Calculated properties

* CdCl2-type FeCl2: r2SCAN+rVV10 cohesive energy 3.66 eV per atom [observed: cohesive energy = 3.47 eV per atom (heats of formation)]
* BaSO4 (space group Pnma, no. 62): vdW-DF-cx bulk modulus 58 GPa [observed: bulk modulus = 58.8 GPa (barite, single crystal, 298 K, Reuss value from single-crystal elastic constants)]
* Ni2B (space group I4/mcm): PBE energy of formation -0.29 eV per atom [observed: formation enthalpy = -63.8 kJ/mol (tetragonal, 298 K)]
* rock-salt RbI (space group Fm-3m, no. 225): optB86b-vdW (remark: without LO-TO splitting) top optical phonon 80 cm⁻¹ [observed: RbI (Fm-3m): highest zone-centre phonon = 76 cm⁻¹ (film, far-infrared transmission)]
* HfPtSn (space group F-43m, no. 216): HSE06+D3 volume 20.4 Å³ per atom [observed: volume = 20.94 Å³/atom (diffraction)]
* SrFe12O19 (space group P63/mmc, no. 194): r2SCAN+U (remark: the highest of several in any direction; with HSE06's ε∞) LO phonon at Γ 716 cm⁻¹
* C15 YIr2: r2SCAN energy of formation -0.87 eV per atom [observed: formation enthalpy = -178.2 kJ/mol, or -0.6156 eV/atom (powder, direct synthesis calorimetry at 1473 K)]
* ottemannite Sn2S3 (space group Pnma, no. 62): PBEsol energy of formation -0.45 eV per atom [observed: formation enthalpy = -263.6 kJ/mol (orthorhombic, 298 K)]
* perovskite YTiO3: revPBE+D3 (remark: without LO-TO splitting) top optical phonon 536 cm⁻¹ [observed: highest zone-centre phonon = 650 cm⁻¹ (single crystal, 80 K, polarized Raman scattering)]
* demicheleite-(Br) (BiSBr), geometry from r2SCAN plus rVV10 nonlocal correlation: GLLB-SC computed least direct gap 3.51 eV [observed: BiSBr (Pnma): smallest direct gap = 2.25 eV (nanostructure, optical absorption)]
* NaClO3 (space group P213, no. 198): optB86b-vdW energy of formation -0.79 eV per atom [observed: formation enthalpy = -365.8 kJ/mol (cubic)]
* BaCoF4 (space group Cmc21): revPBE lattice constant a 4.263 Å, lattice constant b 15.260 Å, lattice constant c 6.011 Å [observed: a = 4.217, b = 14.657, c = 5.866 Å (296 K, diffraction, on the paper's own axes)]